Computed values

Compound  experimental value  Functional  Atomic volume [Å³/atom]
antiperovskite Ca3PbO  volume 22.77 Å³/atom (diffraction)  PBEsol  22